When BaPt (R-3m) is calculated with PBEsol, the polycrystalline shear modulus in the Voigt-Reuss-Hill approximation is 7.05 GPa, the Young's modulus E in the Hill approximation is 19.26 GPa, the elastic stiffness constant C11 is 65.03 GPa, the elastic stiffness constant C12 is 40.42 GPa, the elastic stiffness constant C13 is 6.43 GPa and the elastic stiffness constant C33 is 23.58 GPa. When orthorhombic TiVSi2 (No. 26) is calculated with PBEsol, the volume per atom is 13.7 Å³/atom. When trigonal CaLaPd2As2 (No. 164) is calculated with r2SCAN+D3(BJ), the DOS near EF (about ±0.2 eV) is 0.259 states/eV per atom. We ran HISS on rhombohedral Sc2GeSe (No. 166) (remark: without LO-TO splitting) and found that its ω_max(Γ) is 277 1/cm. We ran HSE06 on tetragonal zircon bismuth orthovanadate (under biaxial strain of +1.5% in the (001) plane) and found that its volume per atom is 14.6 Å³/atom. In the lab, unstrained BiVO4 (I41/amd) shows a volume of 14.63 Å³/atom (diffraction). When tetragonal AlSc2Hf (No. 123) is calculated with r2SCAN+SOC, the ΔEf is -0.24 eV atom⁻¹. When cubic YMgLa2 (No. 225) (in the CaMgLa2 lattice) is calculated with optB88-vdW, the DOS near EF (about ±0.2 eV) is 1.423 states/eV per atom and the mean Fermi speed is 2.821 10⁵ m/s. We ran r2SCANh on monoclinic HfSn2S5Se (No. 8) (uniaxial [001] strain of -1.5%) and found that its computed electronic band gap is 1.41 eV. We ran r2SCAN+rVV10 on rhombohedral Sc3N (No. 167) (remark: doubtful: it includes the strain energy of another functional's geometry) and found that its ΔEf is -1.01 eV atom⁻¹. When MgPt6Pd (Fm-3m) is calculated with PBEsol, the volume per atom is 14.9 Å³/atom. When HfZrSe2Te2 (P-3m1) is calculated with r2SCAN+rVV10 (remark: without LO-TO splitting), the ω_max(Γ) is 232 1/cm. When Al2AsSb (R3m) (+3% uniaxial strain along [0001], other dimensions held) is calculated with MVS, the computed electronic band gap is 1.42 eV. We ran PBEsol on Ag2CO3 (P21/m) and found that its θD^el is 246.0 K. We ran r2SCAN on rhombohedral Ca4TeSe3 (No. 166) and found that its computed electronic band gap is 1.90 eV. We ran optB88-vdW on tetragonal Ti3Mo2Al (No. 123) and found that its DOS near EF (about ±0.4 eV) is 1.019 states/eV per atom. We ran r2SCAN on hexagonal LaAuSn (No. 186) (under biaxial strain of +1% in the (0001) plane) and found that its volume per atom is 26.5 Å³/atom. When rhombohedral SrBi2Al2O7 (No. 155) is calculated with r2SCAN, the lowest optical phonon frequency at Γ (imaginary shown as negative) is 35.42 1/cm, the direction-averaged optical dielectric constant is 3.430, the orientationally averaged refractive index in the long-wavelength limit is 1.852 and the optical birefringence (extraordinary minus ordinary) is -0.144. We ran r2SCAN on tetragonal La2Sc2Sn2N (No. 139) (remark: doubtful) and found that its bulk resistivity at room temperature is 138.7 μΩ·cm. When orthorhombic V2NiPt2Pd (No. 25) is calculated with OFR2, the computed electronic band gap is 0.00 eV. We ran HSE06 on ZnSc2Hf (P4/mmm) and found that its computed electronic band gap is 0.00 eV. When rhombohedral Ti2GaN (No. 166) (pressurized to 10 GPa) is calculated with optB86b-vdW, the DOS near EF (about ±0.2 eV) is 0.378 states/eV per atom and the mean Fermi speed is 3.579 10⁵ m/s. When Pb2Sb2O4BrCl (Amm2) (+1.6% uniaxial strain along [001], other dimensions held) is calculated with PBEsol, the lowest optical phonon frequency at Γ (imaginary shown as negative) is 57.70 1/cm, the direction-averaged optical dielectric constant is 6.086 and the orientationally averaged refractive index in the long-wavelength limit is 2.467. When BaHfP2 (R-3m) is calculated with r2SCAN, the calculated density is 6.405 g/cm^3, the average nearest-neighbor distance ⟨dNN⟩ is 2.805 Å, the lattice parameter a is 3.959 Å, the cell length c is 21.64 Å and the mean P-site bond distance (CN = 3) is 2.681 Å. We ran PBEsol on Mg6ZnAl (Amm2) and found that its bulk resistivity at room temperature is 10.3 μΩ·cm. When monoclinic SrGa4O7 (No. 15) is calculated with r2SCAN (remark: without LO-TO splitting), the ω_max(Γ) is 829 1/cm. When rhombohedral PbSnS2 (No. 166) is calculated with PBEsol (remark: without LO-TO splitting), the ω_max(Γ) is 227 1/cm. When hexagonal SrPtO3 (No. 186) is calculated with r2SCAN, the hole conductivity effective mass (directional harmonic mean) is 2.080 m0. We ran optB88-vdW on tetragonal WAl4 (No. 87) and found that its volume per atom is 15.5 Å³/atom. When trigonal MgPb3Sn2S6 (No. 156) (in the MgPb3Sn2Se6 lattice) is calculated with optB88-vdW, the computed minimum direct energy gap is 1.101 eV. We ran r2SCAN on tetragonal TiIrCu2 (No. 129) and found that its DOS near EF (about ±0.2 eV) is 0.575 states/eV per atom. We ran r2SCAN on tetragonal BaSr3Zn2 (No. 99) (remark: without LO-TO splitting) and found that its ω_max(Γ) is 113 1/cm. We ran PBEsol on tetragonal Y3Ni2Au (No. 123) and found that its computed electronic band gap is 0.00 eV.